[r2SCAN] anti-Ruddlesden-Popper Ca4Sb2O (space group I4/mmm, tetragonal): E_f = -1.86 eV per atom
[r2SCAN] KNiSnO4 (space group P2, monoclinic): atomic volume = 14.6 A^3/atom
[diffusion Monte Carlo on cohesion (with LDA's fixed nodes, against r2SCAN+rVV10)] SbNS2F6 (space group C2/m, monoclinic): ΔE_coh (DMC − DFT) = -0.10 eV per atom
[r2SCAN+rVV10] BaGa2As2O7 (space group R32, rhombohedral): magnetization M = 0.00 μ_B/atom
[r2SCAN+U] Ag3NiF6 (space group P2_1/c, monoclinic): magnetization M = 0.00 μ_B/atom
[r2SCAN] BaLaRu2O6 (space group R32): crystallographic density Dx = 7.51 g/cm^3, cohesive energy per atom = 5.74 eV per atom, total density of states (TDOS) at EF = 0.392 per eV per atom
[r2SCAN+rVV10] C4N6 (space group Cmce, orthorhombic): atomic volume = 13.3 A^3/atom [measured: volume 14.21 Å³/atom (150 K, diffraction)]
[PBE] Na2PbO3 (space group C2/m, monoclinic): crystallographic density Dx = 6.09 g/cm^3, signed distance to the hull of all other phases (positive above) = -131 meV atom⁻¹, cohesive energy per atom = 3.73 eV per atom
[r2SCAN+U] Cr2VO7 (space group P-1, triclinic) (remark: the magnetic order is undecided): largest local moment = 2.30 μB, μ0M = 0.00 T, energy change from FM to the most stable non-FM ordering = -10 meV per magnetic atom
[r2SCAN] TlC4N3 (space group P-1): crystallographic density Dx = 3.21 g/cm^3, signed distance to the hull of all other phases (positive above) = 391 meV atom⁻¹, cohesive energy per atom = 5.48 eV per atom
[r2SCAN+D3] alpha-TiNBr (space group Pmmn): crystallographic density Dx = 4.31 g/cm^3, signed distance to the hull of all other phases (positive above) = -47 meV atom⁻¹
[r2SCAN+U] Sr3Bi2Fe2O9 (space group C2/m): atomic volume = 15.0 A^3/atom